DFT results

Calculations on Ag(BF4)F [C2/c] with DFT-r2SCAN yield a V/N of 13.4 Å³ per atom. As measured, Ag(BF4)F (P4/n) has a volume of 12.86 Å³/atom (diffraction).
With DFT-r2SCAN, we obtain for CePd2As2 [I4/mmm] a V/N of 19.2 Å³ per atom.
With DFT-r2SCAN, we obtain for NaZnZr2F11 [C2/m] a V/N of 14.2 Å³ per atom. Experiment gives it a volume of 13.96 Å³/atom (293 K, diffraction).
Calculations on tetragonal TlS [I4/mcm] with r2SCAN+rVV10 yield a V/N of 25.8 Å³ per atom. When it is measured, the volume is 25.76 Å³/atom (diffraction).
With DFT-r2SCAN, we obtain for Cu3CrSe4 [P-43m] a V/N of 21.9 Å³ per atom.
With DFT-r2SCAN, we obtain for CaSiAs2 [I-42d] a V/N of 24.2 Å³ per atom.
Calculations on CaAlSiH [P3m1] with DFT-r2SCAN yield a V/N of 17.4 Å³ per atom.
Calculations on Ba2La2Mn4O11 [Cmmm] with r2SCAN+U yield a V/N of 12.9 Å³ per atom.
Calculations on La3GeSe6 [Cmc21] with r2SCAN+rVV10 yield a V/N of 29.6 Å³ per atom.
With DFT-r2SCAN, we obtain for GdZrF7 [P21] a V/N of 16.0 Å³ per atom.
Calculations on BaAu2F8 [I-4] with DFT-r2SCAN yield a V/N of 16.4 Å³ per atom. As measured, it has a volume of 16.55 Å³/atom (diffraction).
With r2SCAN+U+rVV10, we obtain for saltonseaite (K3NaMnCl6) a V/N of 25.7 Å³ per atom. In experiments on it, the volume is 26.80 Å³/atom (diffraction).
Calculations on BaAlGeH [P3m1] with DFT-r2SCAN yield a V/N of 21.5 Å³ per atom. In the lab, BaAlGeH (P3m1) shows a volume of 21.32 Å³/atom (300 K, diffraction).
Calculations on Ba2Cu2FeF12 [P-1] with r2SCAN+U yield a V/N of 13.3 Å³ per atom.
With DFT-r2SCAN, we obtain for Ba3InRhO6 [R-3c] a V/N of 15.8 Å³ per atom.
With DFT-r2SCAN, we obtain for LaGeTeO6 [P312] a V/N of 13.7 Å³ per atom.
With r2SCAN+U, we obtain for TiGeF6 [Fm-3m] a V/N of 17.2 Å³ per atom.
Calculations on NaBa3TaO6 [R-3c] with DFT-r2SCAN yield a V/N of 16.6 Å³ per atom.
Calculations on BaSn2O3 [Cmcm] with DFT-r2SCAN yield a V/N of 20.8 Å³ per atom.
Calculations on baddeleyite TiO2 with DFT-r2SCAN yield a V/N of 9.7 Å³ per atom. In experiments on TiO2 (P21/c), the volume is 8.68 Å³/atom (diffraction).
With r2SCAN+U, we obtain for Sr4MnTaO8 [Cmmm] a V/N of 14.2 Å³ per atom.
With r2SCAN+U, we obtain for NiAsO4 [I41md] a V/N of 9.3 Å³ per atom.
Calculations on V7S8 [P-1] with DFT-r2SCAN yield a V/N of 16.2 Å³ per atom.
With DFT-r2SCAN, we obtain for EuB4O7 [Pmn21] a V/N of 8.4 Å³ per atom. As measured, EuB4O7 (Pmn21) has a volume of 8.41 Å³/atom (diffraction).